1. InGa2P2Sb in P3m1: PET-MAD-S 1.6 (machine-learned potential) bulk modulus 59 GPa
2. InH2F in P4/mmm, uniaxial strain ε = -1.5% along [001]: r2SCAN lattice constant a 3.758 Å, lattice constant c 4.226 Å, density 3.780 g/cm³, mean distance to the nearest neighbour 1.937 Å, shortest distance from H to its first shell of neighbours 1.879 Å, longest distance from H to its first shell of neighbours 1.879 Å
3. BiIn2GaO6 in R3: r2SCANh theoretical smallest direct gap 3.580 eV
4. ordered Hf0.5Zr0.5O2 in P-4m2, (100) in-plane biaxial strain of +1.5%: MACE-MPA-0 (machine-learned potential) energy relative to the unstrained cell 3.534 meV/atom, mean in-plane stress, positive in tension 3.158 GPa
5. hafnium(III) nitride in P6_3/mmc, (0001) in-plane biaxial strain of +1%, no out-of-plane cell relaxation: PBE density of states at the Fermi level 0.280 states/eV per atom, energy relative to the unstrained cell 4.544 meV/atom, mean in-plane stress, positive in tension 6.421 GPa
6. TiSn3Se8 in Cmmm, at 1 GPa: PBE theoretical band gap 0.00 eV
7. hexagonal gallium mononitride, under +3% shear between [1-100] and [0001]: HSE06@PBE theoretical band gap 3.13 eV [experiment: unstrained GaN (2H, P63mc): band gap = 3.39 eV (300 K)]
8. double perovskite Cs2CuBiCl6 in Fm-3m, under 4 GPa: optB88-vdW mean electron mass 0.39 electron masses
9. KWO3 in Pm-3m: optB86b-vdW volume 12.3 Å³ per atom
10. BaNiS2 in P4/nmm, uniaxial strain ε = -1% along [001]: WC density of states within about 0.2 eV of the Fermi level 0.478 states/eV per atom, energy relative to the unstrained cell 0.810 meV/atom, uniaxial stress, positive in tension -1.288 GPa
11. CoAg in P3m1, -1.5% biaxial strain in the (0001) plane: LDA net moment 0.81 μB per atom
12. defect chalcopyrite CdAl2Te4 in I-4, (001) in-plane biaxial strain of -3%: r2SCAN+rVV10 mean electron mass 0.29 electron masses
13. PdAu6CuIn2 in P3m1: PBE density 13.04 g/cm³, mean distance to the nearest neighbour 2.715 Å, lattice constant a 4.537 Å, lattice constant c 11.29 Å, mean distance from the Cu site to its 11 nearest neighbours 2.955 Å
14. HgMg5Se2Te4 in P3m1: PET-OMat-S (machine-learned potential) volume 32.5 Å³ per atom
15. anti-CdCl2-type cesium monoxide, (0001) in-plane biaxial strain of +1.2%: r2SCAN lattice constant a 4.238 Å, lattice constant c 19.97 Å, density 4.518 g/cm³, mean distance to the nearest neighbour 2.864 Å, shortest distance from Cs to its first shell of neighbours 2.864 Å, longest distance from Cs to its first shell of neighbours 2.864 Å [experiment: unstrained Cs2O (anti-CdCl2 type, R-3m): a = 4.269 Å; unstrained Cs2O (hexagonal, R-3m): density = 4.65 g/cm³ (298 K)]
16. K3ScF2Cl4 in I4/mmm: r2SCAN mean electron mass 2.86 electron masses
17. W2MoO9 in Cmmm, at 2.5 GPa: PET-OMAD-S (machine-learned potential) volume 14.8 Å³ per atom
18. ordered Sn0.5Si0.5O2 in P-6m2: PBE theoretical band gap 2.59 eV
19. Ta2Nb3C2N3 in Amm2, (001) in-plane biaxial strain of +1%: LAK theoretical band gap 0.00 eV
20. ZnFeO2 in P4/mmm: PBEsol lowest optical phonon at the zone centre (negative if imaginary) 126.0 cm⁻¹
21. ordered Mg0.5Zn0.5O in P3m1: PBEsol theoretical smallest direct gap 1.485 eV [experiment: Mg0.5Zn0.5O (alloy, P63mc): band gap = 4.5 eV (film)]
22. Al6AsP2Sb3 in Cm, +1.6% [001] uniaxial strain, lateral dimensions fixed: optB88-vdW (remark: doubtful: it includes the strain energy of another functional's geometry) energy relative to the unstrained cell 2.182 meV/atom
23. cubic perovskite sodium metatantalate, under 8 GPa: MACE-MPA-0 (machine-learned potential) volume 12.2 Å³ per atom [experiment: NaTaO3 (Pm-3m) at ambient pressure: volume = 12.15 Å³/atom (diffraction)]
24. Zr3N2O3 in Cmc21, -2.25% biaxial strain in the (001) plane, other dimensions held: PBE energy relative to the unstrained cell 21.56 meV/atom, mean in-plane stress, positive in tension -10.70 GPa
25. Bi2InSb3Se9, sheet: PBE+D3(BJ) (remark: doubtful) ionization potential 5.37 eV
26. KScO2 in R-3m: PET-OMat-S (machine-learned potential) lowest optical phonon at the zone centre (negative if imaginary) 117.5 cm⁻¹
27. ordered CdS0.5Se0.5 in P3m1: PET-OMat-S (machine-learned potential) bulk modulus 49 GPa
28. Pb4AsTe2Br in P1, P1-ordered: LDA (remark: doubtful: it includes the strain energy of another functional's geometry) energy relative to the C2/m order -1.158 meV/atom
29. ordered W0.25Mo0.75S2 in P-6m2: HSEsol theoretical band gap 1.30 eV
30. Mg3HgZn2O6 in Cm: PBEsol mean electron mass 0.23 electron masses
31. CoPdGeSi in P4mm: PBEsol volume 13.2 Å³ per atom
32. SnPbSSe, sheet, +2.25% biaxial strain in its plane: r2SCAN (remark: doubtful) electron affinity 2.65 eV